crystal	symmetry	system	theory	remark	volume per atom [Å³/atom]	experiment
half-Heusler LiZnAs	F$\bar{4}$3m	-2% strain applied along the [110] axis	SCAN+rVV10	-	17	-
ordered Mg$_{0.5}$Zn$_{0.5}$Hf$_{0.5}$Ti$_{0.5}$N$_{2}$	P2/m	biaxially strained by +1.2% in the (001) plane	MACE-MPA-0+D3(BJ) (machine-learned potential)	-	10	-
Zr2PtRuSi2	Pmn2_1, #31	-	PET-OMAD-S (machine-learned potential)	-	16	-
CaGeTe$_{2}$	P4/mmm	-	r2SCAN	-	30	-
B2 RhAl	-	biaxially strained by -1% in the (111) plane	optPBE-vdW	-	13	-
GaB$_{3}$Sb$_{3}$As	Pmm2	-	vdW-DF3-opt1	-	19	-
YPdP	P6$_{3}$/mmc	biaxially strained by +3% in the (0001) plane	vdW-DF2	-	21	-
AuCu4Sn	F-43m	-	PET-MAD-S 1.6 (machine-learned potential)	-	14	-
BaSr2TiSn2O9	P3m1	-	rigid-ion Morse (force field)	-	13	-
InZn	Pmmn	-	PBEsol	-	20	-
In$_{5}$N$_{2}$P$_{2}$As	R3m	-	PBEsol	-	22	-
Bi4TeSO12	C222	-	rMS-RPBEl	-	14	-
CdHg2Se3	P3m1	-	Stillinger-Weber (force field)	-	28	-
CaAu$_{2}$Sn$_{2}$	I4/mmm	-	HISS	-	24	-
In2GaAlO6	P-6m2	-	PET-OMAD-S (machine-learned potential)	-	11	-
ordered Sc$_{0.5}$Al$_{0.5}$YN$_{2}$	P2/m	-	r2SCAN	-	12	-
TiRh$_{7}$	Fm$\bar{3}$m	-	BLYP	-	15	-
Pb$_{3}$PtS$_{7}$Te	R3m	-	HSE06	-	27	-
CoAgTe$_{4}$	P2/m	under 0.5 GPa pressure	HISS	-	25	-
Ge7Si3	Imm2	-	GFN1-xTB (tight binding)	-	24	-
Ti$_{5}$Mo	Cmmm	-	OFR2	-	17	-
monoclinic AgCNS	-	-	r2SCAN	doubtful: it relaxed to a cell whose proportions differ from the given one's by over 8%	18	volume = 17.71 Å³/atom (diffraction)
TiFeCoIn	F$\bar{4}$3m	-	PBEsol	-	13	-
CuAg$_{2}$In	I4/mmm	-	HSE06	-	17	-
LaZnAl	P-6m2	-	WC	-	23	-
MgIr$_{2}$Sn$_{2}$	P$\bar{3}$m1	-	r2SCAN	-	19	-
Ra$_{2}$LaMoO$_{6}$	Fm$\bar{3}$m	biaxially strained by -1.5% in the (001) plane	HSE06	-	16	-
ordered AlTe$_{0.75}$Se$_{0.25}$At	P1	under 1 GPa pressure	LDA	-	33	-
TaWMo$_{4}$	Cmmm	biaxially strained by -2% in the (010) plane	PBEsol	-	15	-
Cu3Au-type VPt$_{3}$	-	-2% strain applied along the [111] axis	PBEsol	-	14	unstrained VPt3 (Pm-3m): volume = 14.49 Å³/atom (diffraction)
LaLuS$_{2}$	R3m	-	PET-OMat-S (machine-learned potential)	-	23	-
In4Al2PSb5	P3m1	-	PBEsol	-	31	-